We ran GGA-PBE on rock salt AgCl ((001) biaxial strain, ε = +1%) and found that its low-frequency dielectric constant is 16.6. When unstrained AgCl (cerargyrite, Fm-3m) is measured, the static permittivity is 12.3.
When LiC [Immm, No. 71] ((001) biaxial strain, ε = +4.5%) is calculated with PBE+D3(BJ), the V/N is 12.2 Å3/atom. When unstrained LiC (Immm) is measured, the volume is 11.99 Å³/atom (diffraction).